monoclinic ZrO2 in No. 14
functional: HSE06@PBE
calculated bandgap energy: 5.61 eV
lab value: band gap = 5.5 eV